DFT results

* HfZrSn₂S₈ [P3m1], neutral interstitial H atom (Hᵢ), calculated in a cell of 36 atoms: DFT-PBE calculated maximum gap around the Fermi energy 0.767 eV, calculated E_LUMO − E_HOMO 0.000 eV
* Rb₂K₂OBr₂ [Imm2]: r²SCANh calculated maximum gap around the Fermi energy 1.726 eV, calculated E_LUMO − E_HOMO 1.726 eV
* Bi₅SbTe₉ [Cm], neutral Te vacancy (V_Te) (site 2 of 6), calculated in a cell of 30 atoms: PBE+D3(BJ) calculated maximum gap around the Fermi energy 0.317 eV, calculated E_LUMO − E_HOMO 0.317 eV
* strontium orthoplumbate (Sr₂PbO₄) [Pbam], neutral Pb-on-Sr antisite (Pb_Sr), calculated in a cell of 28 atoms: r²SCAN0 calculated maximum gap around the Fermi energy 2.945 eV, calculated E_LUMO − E_HOMO 2.945 eV [measured: undoped Sr2PbO4 (orthorhombic Pbam): band gap 1.75 eV (powder, 300 K, UV-Vis diffuse reflectance)]
* HAlO2 [Cmc21], neutral H vacancy, under +0.8% of biaxial strain in the (010) plane, 32-atom cell: HSE06@PBE calculated maximum gap around the Fermi energy 5.318 eV, calculated E_LUMO − E_HOMO 1.738 eV, total spin moment ms of the cell 0.998 μ_B, maximum local spin moment 0.368 μ_B
* half-Heusler ScPdSb, Ti substituting for Sc (Ti_Sc), 1 in every 8 substituted: optB88-vdW (remark: doubtful) calculated maximum gap around the Fermi energy 0.363 eV [measured: undoped ScPdSb (F-43m): band gap 0.23 eV]
* Cd₃ZnSeTe₃ [R3m], Sb substituting for Te (Sb_Te) (next to 1 Cd and 3 Zn), 1 in every 12 substituted: DFT-HSE06 calculated maximum gap around the Fermi energy 1.115 eV, calculated E_LUMO − E_HOMO 0.000 eV
* AlInGaPSb2 [P21]: B3LYP calculated maximum gap around the Fermi energy 1.210 eV, calculated E_LUMO − E_HOMO 1.210 eV